Formula, Symmetry, System, Functional, Result, lab value
trigonal Al2 As3 Ga1, #156, under +1% of biaxial strain in the (0001) plane ({111} on the underlying cubic axes), PBEsol, cell length a 4.050 Å; unit-cell parameter c 9.766 Å, -
monoclinic Al5 Ga1 Sb6, #8, "Sb-site Te (site 2 of 6), 5.56% Te", PBEsol, cell length a 19.04 Å; lattice parameter b 4.352 Å; unit-cell parameter c 8.763 Å; average distance from the dopant site to its 4 nearest neighbors 2.759 Å; relative change in volume per atom 0.659 %, -
tetragonal O6 Pb2 Ti1 Zr1, #99, "Pb-site Al, 1 in 6", r2SCAN, cell length a 5.698 Å; unit-cell parameter c 4.245 Å; average distance from the dopant site to its 4 nearest neighbors 1.809 Å; relative change in volume per atom -0.061 %, -
CdI2-type HfTe2, -, "Hf-site Lu, 25% Lu", r²SCAN+D3(BJ), cell length a 4.013 Å; unit-cell parameter c 6.690 Å; average distance from the dopant site to its 6 nearest neighbors 2.961 Å; relative change in volume per atom 1.255 %, -
monoclinic Al1 N4 Sc2 Y1, #10, "Y-site Sr, 1 in 4", PBEsol, cell length a 5.544 Å; lattice parameter b 3.190 Å; unit-cell parameter c 5.579 Å; average distance from the dopant site to its 6 nearest neighbors 2.399 Å; relative change in volume per atom 1.578 %, -
tetragonal ordered Sn0.5Ge0.5S2, #82, -, PBEsol, cell length a 5.694 Å; unit-cell parameter c 9.410 Å, -
hexagonal Ag1 Co1, #187, -, LDA, cell length a 2.641 Å; unit-cell parameter c 4.392 Å; volumetric mass density 10.44 g/cm3; average nearest-neighbor distance ⟨dNN⟩ 2.641 Å; shortest interatomic distance 2.641 Å, -
monoclinic Mo1 Pt1 S3 Se1, #6, -, rVV10, "cell length a 5.857 Å; lattice parameter b 3.476 Å; unit-cell parameter c 6.234 Å; volumetric mass density 6.115 g/cm3; average nearest-neighbor distance ⟨dNN⟩ 2.430 Å; ∠(a, c) of the conventional cell 94.07 deg", -
monoclinic Ga2S3, -, -, PBE, cell length a 11.45 Å; lattice parameter b 6.565 Å; unit-cell parameter c 7.148 Å, "a = 11.117, b = 6.404, c = 7.03 Å (powder, X-ray diffraction, on the paper's own axes)"
In2Ga2PSb3, R3m, -, PBEsol, cell length a 4.352 Å; unit-cell parameter c 42.99 Å, -
Si, Ia-3, -, PBE, cell length a 6.659 Å; volumetric mass density 2.527 g/cm3; average nearest-neighbor distance ⟨dNN⟩ 2.340 Å; mean Si–neighbor distance (4 nearest neighbors) 2.382 Å, "a = 6.636 Å (Si-III (BC8), metastable, recovered to ambient pressure), density = 2.559 g/cm³ (Si-III (gamma), cubic, metastable, after pressure release)"
tetragonal Ag3 Ni3 Sn2, #115, "Ni-site Fe (site 2 of 3), 16.7% Fe", PBE, cell length a 4.286 Å; unit-cell parameter c 6.990 Å; average distance from the dopant site to its 8 nearest neighbors 2.711 Å; relative change in volume per atom 0.634 %, -
cubic Hg1 Te1, #216, "Te-site Sb, 1 in 16", PBEsol, cell length a 6.508 Å; average distance from the dopant site to its 4 nearest neighbors 2.719 Å; relative change in volume per atom -0.472 %, -
SiSeS, Pban, -, PBE+D3(BJ), cell length a 5.690 Å; lattice parameter b 9.523 Å; unit-cell parameter c 11.36 Å, -
monoclinic ordered Hf0.5Ti0.5O2, #7, -, PBE, cell length a 4.875 Å; lattice parameter b 5.387 Å; unit-cell parameter c 5.040 Å, -
Nb2GaC MAX phase, -, -, PBE, cell length a 3.148 Å; unit-cell parameter c 13.60 Å, "a = 3.13, c = 13.56 Å"